Computed values

compound & space group & case & functional & remark & result & measured \\
\hline
6H-ZnS & - & (10-10) surface plane, t_film = 10.8 Å & DFT-r2SCAN & - & electron affinity χ 3.71 eV & ZnS (zincblende, F-43m): electron affinity = 3.9 eV \\
hexagonal La2O2S & - & neutral lanthanum-site vacancy, 30-atom host supercell & PBE+D3 & doubtful & total magnetization of the cell 0.176 Bohr magnetons; max. atomic spin moment ms 0.164 Bohr magnetons & - \\
FeB-type MnB & Pnma, orthorhombic & (001) surface plane, t_film = 8.2 Å & SevenNet-0 (machine-learned potential) & - & surface formation energy 2.65 J m-2 & - \\
orthorhombic vanadium tungsten nitride VWN2 & Imm2, orthorhombic & niobium substitutional on vanadium, 1 of 8 replaced & optB88-vdW & doubtful: it includes the strain energy of another functional's geometry & ΔE_sub 0.62 eV & - \\
CdTiO3 & R3c & - & DFT-PBEsol & - & Γ-point frequency of the computational cell's topmost phonon branch 772.5 cm⁻¹ & - \\
zinc-blende AlP & - & - & DFT-PBEsol & - & cell length a 5.470 Å; ρ_calc 2.352 g cm⁻³; mean distance to the closest neighbouring atom 2.369 Å; mean bond length at the P site for 4-fold coordination 2.369 Å & a = 5.451 Å (sphalerite, 298 K), density = 2.4 g/cm³ (cubic, 300 K) \\
Cd2PI & P3m1 & (11-20) surface, 6.5 Å film & DFT-r2SCAN & - & surface formation energy 0.30 J m-2 & - \\
orthorhombic GaTlSeS & Fmmm, orthorhombic & - & PET-OMAD-S (machine-learned potential) & - & formation energy from the elements -0.57 eV/atom & - \\
trigonal ordered Ge0.125Si0.875 & P3m1, trigonal & neutral xenon in an interstitial position, germanium-rich, 32 atoms/cell & PET-OMat-S (machine-learned potential) & - & E_form 7.13 eV & - \\
trigonal Cd3S2Se & P3m1, trigonal & - & DFT-HSE06 & - & calculated widest band gap in the vicinity of the Fermi level 1.627 eV; calculated E_gap (HOMO-LUMO) 1.627 eV & - \\
Mn2SeSO8 & Amm2 & - & DFT-r2SCAN & - & effective mass of electrons 0.54 m0 & - \\
cubic potassium bismuth niobium oxide K2BiNbO6 & Fm-3m, cubic & - & DFT-PBEsol & - & calculated VBM–CBM gap 0.62 eV & - \\
monoclinic HfGeO4 & P2_1/m, monoclinic & - & DFT (LDA) & - & atomic volume 10.9 Å^3/atom & HfGeO4 (I41/a): volume = 10.34 Å³/atom (diffraction) \\
orthorhombic ordered Ga0.75Al0.25P & Pmm2, orthorhombic & neutral aluminum antisite on the gallium site (site 2 of 2), 32-atom host supercell & DFT-r2SCAN & - & calculated widest band gap in the vicinity of the Fermi level 1.901 eV; calculated E_gap (HOMO-LUMO) 1.901 eV & - \\
Heusler AlRu2Ti & - & (110) surface plane, t_film = 4.3 Å & MACE-MPA-0 (machine-learned potential) & - & surface formation energy 2.29 J m-2 & - \\
hexagonal niobium sulfide NbS2 & P6_3/mmc, hexagonal & 2D slab, number of layers: 1 & DFT (LDA) & - & work function 6.29 eV & - \\